Crystal, Symmetry, System, Theory, Remark, Result, expt.
VMn2B3, C2/c, -, DFT-r2SCAN, -, calculated bandgap energy 0.0 eV, -
Th3HfSb5, P6_3/mcm, -, r²SCAN+rVV10, -, V/N 27 Å³/atom, -
MgVO3, I4_1/amd, -, r²SCAN+U, -, calculated E_g^dir 2.44 eV, -
cubic Cs3Sb, -, -, r²SCAN+rVV10, -, volumetric mass density 4.61 g/cm3; energy relative to competing phases -56 meV per atom; cohesive energy per atom 1.86 eV/atom, density 4.4 g/cm³ (cubic)
RbMn4AsSe3, Cm, -, r²SCAN+rVV10, -, V/N 25 Å³/atom, -
CaYAs, Pnma, no spin, DFT-PBE, -, heat of formation -0.8 eV/atom, -
Ag2BaSiSe4, I222, -, DFT-HSE06, -, heat of formation -0.9 eV/atom, -
PrCdSb2, P4/nmm, -, r²SCAN+rVV10, 4f moments left out, magnetization M 0.0 μB per atom, -
EuZr4S5, P6_3/mmc, -, DFT-r2SCAN, -, V/N 19 Å³/atom, -
ReO3Cl, P2_1/c, -, r²SCAN+rVV10, -, lattice energy U_L 72.4 kJ mol⁻¹, -
Zr4CdZn2, Cmmm, -, DFT-r2SCAN, -, V/N 20 Å³/atom, -
TlSe-type TlInS2, -, -, DFT-HSE06, -, calculated E_g^dir 1.53 eV; volumetric mass density 6.00 g/cm3, "TlInS2 (monoclinic layered, C2/c): smallest direct gap 2.28 eV (300 K, optical measurements)"
La2RhAuSn2, P21/m, -, DFT-r2SCAN, -, heat of formation -0.9 eV/atom, -
LaMnGe2, I-4m2, -, DFT-r2SCAN, -, magnetization M 0.0 μB per atom, -
CsBa3Ge24, Fm-3m, -, DFT-r2SCAN, -, volumetric mass density 5.32 g/cm3; cohesive energy per atom 3.66 eV/atom; density of states at the Fermi energy 0.261 per eV per atom, -
Cr3NF5, P1, -, r²SCAN+U, the magnetic order is undecided, maximum local magnetic moment 2.90 Bohr magnetons; magnetization 0.00 T; E(lowest non-FM order) − E(FM) 0.0 meV per magnetic atom, -